First-principles data

Q: What does DD-RSH-CAM give for Sr3CdS4 [Pm-3m]?
A: The calculated band gap is 1.19 eV.

Task: estimate the rSCAN result for Fr2K4I4BrCl [Cm] (remark: doubtful).
Answer: hole mass (harmonic mean over directions) 1.926 m_e

Q: What does HSE06 hybrid DFT give for Tl2CdGeS4 [I-42m]?
A: The mean electron effective mass is 0.40 electron masses.

Task: estimate the r2SCAN+rVV10 result for Cs2BaMnBr6 [P-3m1].
Answer: volume 39.5 Å³ per atom

Task: estimate the HSE06 hybrid DFT result for NiTa2O6 [C2/m].
Answer: formation energy -2.55 eV per atom

Task: estimate the DFT (PBEsol) result for HfRhPdAg [Pmmm].
Answer: bulk modulus 195 GPa

Task: estimate the GAM result for ordered KZnAs0.5Sb0.5 [P-6m2].
Answer: calculated band gap 0.00 eV

Q: What does HSE06 hybrid DFT give for ordered Ga0.5Al0.5As [I-42d] (on the lattice of GaAlP2)?
A: The calculated band gap is 1.86 eV.

Q: What does DFT (PBEsol) give for Ta3W6Ti2Nb [Immm]?
A: The lowest optical phonon at the zone centre (negative if imaginary) is 112.4 cm⁻¹.

Q: What does HSE06 hybrid DFT give for Ag2Te [Cmcm]?
A: The volume is 28.3 Å³ per atom.
When Ag2Te (P21/c) is measured, the volume is 22.56 Å³/atom (297 K, diffraction).

Task: estimate the PET-OMAD-S (machine-learned potential) result for LiCu6In [P-6m2].
Answer: shear modulus (Hill average) 41.01 GPa, Young's modulus (Hill average) 109.6 GPa, elastic constant C11 167.9 GPa, elastic constant C12 93.85 GPa, elastic constant C13 71.52 GPa and elastic constant C33 196.9 GPa

Task: estimate the WC result for magnesite (MgCO3) (-1.5% biaxial strain in the (0001) plane).
Answer: volume 9.2 Å³ per atom
In experiments on unstrained MgCO3 (R-3c), the volume is 9.30 Å³/atom (diffraction).

Q: What does AM05 give for Ti2GaS [R3m]?
A: The calculated band gap is 0.00 eV.

Q: What does RPA@r2SCAN give for TaV2Mn [Immm]?
A: The formation energy is -0.13 eV per atom.

Q: What does HSE06+D3(BJ) give for InGa7Se6S2 [P3m1] (-2% uniaxial strain along [11-20])?
A: The volume is 23.1 Å³ per atom.

Task: estimate the HSE06 hybrid DFT result for Sr2Ni2In5Sn [C2].
Answer: density of states within about 0.4 eV of the Fermi level 0.397 states/eV per atom

Task: estimate the vdW-DF-cx result for ordered SrMo2Si1.5Ge0.5C [I4mm] (remark: doubtful: it includes the strain energy of another functional's geometry).
Answer: formation energy -0.33 eV per atom

Task: estimate the HISS result for Fe2Pt [Cmmm] (remark: doubtful: it relaxed to a cell whose proportions differ from the given one's by over 8%).
Answer: calculated band gap 0.00 eV

Q: What does BLYP give for SrAu4Ag [F-43m]?
A: The calculated band gap is 0.00 eV.

Task: estimate the DFT (PBEsol) result for Ba3ZrAl2O9 [P-3m1].
Answer: elastic Debye temperature 494.8 K

Task: estimate the WC result for YNi4Sn [Cmmm].
Answer: density of states within about 0.2 eV of the Fermi level 0.763 states/eV per atom

Q: What does r2SCAN meta-GGA give for ordered AlP0.875As0.125 [R3m]?
A: The mean electron effective mass is 0.32 electron masses.

Task: estimate the DFT (PBEsol) result for ZnCdSSe [Cm] (+0.5% biaxial strain in the (001) plane) (remark: doubtful).
Answer: mean electronic relative permittivity 6.825 and long-wavelength refractive index (mean over directions) 2.612

Q: What does PET-OMAD-S (machine-learned potential) give for V2Nb2CN3 [P4mm]?
A: The shear modulus (Hill average) is 127.7 GPa, the Young's modulus (Hill average) is 334.3 GPa, the elastic constant C11 is 476.1 GPa, the elastic constant C12 is 236.2 GPa, the elastic constant C13 is 168.8 GPa and the elastic constant C33 is 533.2 GPa.